Calculations on Ba₂SrCl₆ (No. 189) (+3% shear strain between [1-100] and [0001]) with HSE06 yield a calculated band gap of 5.59 eV. Calculations on CsSnGaCl₆ (No. 149) with PBEsol+D3(BJ) yield a calculated band gap of 2.56 eV. Calculations on Li₂MgZrSe₄ (No. 10) with r2SCAN+rVV10 yield a calculated band gap of 0.86 eV. With MGGAC, we obtain for ordered In₀.₂₅Ga₀.₅Al₀.₂₅Sb (No. 160) a calculated band gap of 1.11 eV. With LDA, we obtain for AlBN₂ (No. 160) a calculated band gap of 3.12 eV. Calculations on Nb4TaCN4 (P-6m2) with r2SCAN-L yield a calculated band gap of 0.00 eV. Calculations on FeCo₃Al₂ (No. 123) with PBEsol+SOC yield a calculated band gap of 0.00 eV. Calculations on Ba₂SrLa₃Ca₆ (No. 107) (-1.5% biaxial strain in the (110) plane) with HSE06 yield a calculated band gap of 0.00 eV. Calculations on ordered Si₀.₅Sn₀.₅O₂ (No. 14) with HSE06 yield a calculated band gap of 4.12 eV. With HSE06, we obtain for CaInP (No. 156) a calculated band gap of 0.84 eV. With HISS+SOC, we obtain for VMo₇ (No. 123) a calculated band gap of 0.00 eV. Calculations on ZrRhPdAu (No. 47) (-1.6% uniaxial strain along [010]) with HSE06 yield a calculated band gap of 0.00 eV. With r2SCANh, we obtain for rock-salt cesium iodide a calculated band gap of 5.00 eV. Experimentally, CsI (B2 (CsCl type), Pm-3m) has a band gap of 6.4 eV (at zero pressure). Calculations on AlGa₂PAs₂ (No. 119) with DSH yield a calculated band gap of 2.25 eV. With QSGW, we obtain for iodine pentafluoride (No. 36) a calculated band gap of 9.75 eV. With PBE0, we obtain for ordered CdSe₀.₅Te₀.₅ (No. 115) (-2.25% uniaxial strain along [001]) a calculated band gap of 1.76 eV. With PBEsol, we obtain for RbInSe (Cmcm) (+1% uniaxial strain along [010]) a calculated band gap of 0.00 eV. Calculations on Sr₂PdPtSn₆ (No. 38) with optB86b-vdW yield a calculated band gap of 0.00 eV. Calculations on Cu₂In₄SbPTe₄ (No. 21) with N12-SX yield a calculated band gap of 0.73 eV. With HSEsol, we obtain for Hf₃Co₆AlIn₂ (No. 71) a calculated band gap of 0.00 eV. With DD-r2SCANH, we obtain for BaPdH₆ (No. 166) a calculated band gap of 3.88 eV. With r2SCAN-L, we obtain for IrPt (No. 51) a calculated band gap of 0.00 eV. Calculations on MgGdSc₂Pt₂ (No. 12) with HSE12s yield a calculated band gap of 0.00 eV. Calculations on ordered Sc₀.₇₅In₀.₂₅N (No. 47) with HSE06 yield a calculated band gap of 1.78 eV. With HSE06, we obtain for AlB₇N₈ (No. 156) a calculated band gap of 4.67 eV. Calculations on BaSrC4 (P-1) with r²SCAN yield a calculated band gap of 2.55 eV. Calculations on CsCaSbBr₆ (No. 149) with DSH yield a calculated band gap of 5.24 eV. Calculations on AgYO₂ (No. 194) with LDA yield a calculated band gap of 1.02 eV. Calculations on bismuth metasilicate (No. 36) (-1% uniaxial strain along [100]) with r2SCAN+D3(BJ)-ATM+SOC yield a calculated band gap of 2.95 eV. Calculations on PtAl₇ (No. 10) with SCAN yield a calculated band gap of 0.00 eV. With WC, we obtain for LaAgOSe (No. 129) a calculated band gap of 1.08 eV. With DD-RSH-CAM, we obtain for calcium oxide (+1.6% biaxial strain in the (111) plane) a calculated band gap of 7.11 eV. When unstrained CaO (Fm-3m) is measured, the band gap is 7.0 eV.